Within PBE, Cd2Hg3Se2Te3 (space group Cm) is found to have a V/N of 33.9 Å^3/atom.
Within PBEsol, Mg2SnGeO6 (space group R3) is found to have a V/N of 10.4 Å^3/atom.
Within LDA, LuHf2NbO8 (space group Cmm2) is found to have a V/N of 12.2 Å^3/atom.
Within PBE, 2H-silicon carbide (space group No. 186) (starting prototype: wurtzite) is found to have a V/N of 10.7 Å^3/atom. In the lab, it shows a volume of 10.34 Å³/atom (diffraction).
Ti2CN (space group No. 123) was studied in MACE-MPA-0 (machine-learned potential), where its V/N equals 9.8 Å^3/atom.
Y2Fe2O3S3 (space group P-4m2) was studied in PBEsol, where its V/N equals 14.8 Å^3/atom.
Within PBE+D3(BJ), Ga4Te3Se (space group P3m1) is found to have a V/N of 28.6 Å^3/atom.
Within rVV10, hexagonal boron nitride (-1.6% [1-100] uniaxial strain) is found to have a V/N of 9.0 Å^3/atom. As measured, unstrained BN (P63/mmc) has a volume of 9.04 Å³/atom (diffraction).